Simulation summary

According to DFT-HSE06, Ga₅P₃Se₂S (No. 25) has a calculated bandgap of 2.34 eV.
At the DFT-HSE06 level, Rb₂Pd₃Se₄ (No. 70) shows a calculated bandgap of 1.67 eV.
According to DFT-HSE06, RbKTeO₃ (No. 147) has a calculated bandgap of 4.75 eV.
According to DFT-HSE06, CsCu₂Cl₃ (No. 63) has a calculated bandgap of 3.66 eV. Experiment gives CsCu2Cl3 (Cmcm) an optical gap of 4.33 eV (film, 90 K, optical absorption).
According to DFT-PBE, Na4TlSe (Cmcm) has a calculated bandgap of 0.00 eV.
According to r²SCAN+rVV10, Ag₃GeS₃Cl (No. 36) has a calculated bandgap of 0.89 eV.
According to DFT-HSE06, CsGe₂I₅ (No. 35) has a calculated bandgap of 1.37 eV.
According to DFT-HSE06, Hg2Zn3(CN)4Cl2 (Cm) has a calculated bandgap of 3.96 eV.
According to DFT-HSE06, Cu3TaTe4 (P-43m) has a calculated bandgap of 1.79 eV.
At the DFT-HSE06 level, ordered K₀.₅Li₀.₅I (No. 194) shows a calculated bandgap of 4.80 eV.
At the r²SCAN+rVV10 level, KBaAu2Sb2 (P-3m1) shows a calculated bandgap of 0.00 eV.
At the PBE0 level, AgPb₂SeI₃ (No. 156) shows a calculated bandgap of 2.37 eV.
At the DFT-HSE06 level, In₂Si₂Te₃Se₃ (No. 146) shows a calculated bandgap of 0.83 eV.
At the DFT-HSE06 level, CaSbO₂I (No. 107) shows a calculated bandgap of 2.60 eV.
According to DFT-r2SCAN, Al₉Si (No. 83) has a calculated bandgap of 0.00 eV.
According to G0W0 with spin-orbit coupling, Ca2SbI (R-3m) has a calculated bandgap of 2.18 eV.
According to DFT-HSE06, MgBe₂P₂ (No. 164) has a calculated bandgap of 1.29 eV.
At the DFT-HSE06 level, CsSbO₃ (No. 148) shows a calculated bandgap of 4.38 eV.
At the DFT-HSE06 level, Sr₂OF₂ (No. 156) shows a calculated bandgap of 5.37 eV.
At the DFT-HSE06 level, 3R-AgScO₂ shows a calculated bandgap of 3.51 eV. In the lab, it shows an optical gap of 3.8 eV (powder, diffuse reflectance).
According to DFT-HSE06, Li₆NBr₃ (No. 225) has a calculated bandgap of 3.42 eV.
According to DFT-HSE06, Y2MgTe4 (P2/m) has a calculated bandgap of 1.18 eV.
According to r²SCAN+rVV10, CuAuBr₄ (No. 84) has a calculated bandgap of 0.48 eV.
According to DFT-r2SCAN, NaBi₂InO₆ (No. 146) has a calculated bandgap of 1.37 eV.
At the DFT-r2SCAN level, Li₂BiSbO₆ (No. 146) shows a calculated bandgap of 2.31 eV.
At the DD-r²SCANH with spin-orbit coupling level, Na2ZnSnS4 (I-4) shows a calculated bandgap of 3.92 eV. Measurements on it find a band gap of 3.1 eV (tetragonal).
According to DFT-r2SCAN, YCoSn₂ (No. 63) has a calculated bandgap of 0.00 eV.
According to r²SCAN+rVV10, CsNaPdBr₆ (No. 216) (spin-unpolarized) has a calculated bandgap of 0.29 eV.
According to DFT-HSE06, SiSeS (Cmmm) has a calculated bandgap of 3.60 eV.
At the DFT-HSE06 level, Cs2PdI6 (I4/mmm) shows a calculated bandgap of 1.03 eV.
According to an optimally tuned hybrid with spin-orbit coupling, beta-lead(II) oxide has a calculated bandgap of 2.96 eV. In experiments on PbO (Pbcm), the band gap is 2.5 eV (orthorhombic beta).
According to DFT-HSE06, hafnium carbodiimide (Hf(CN₂)₂) (No. 12) has a calculated bandgap of 3.44 eV.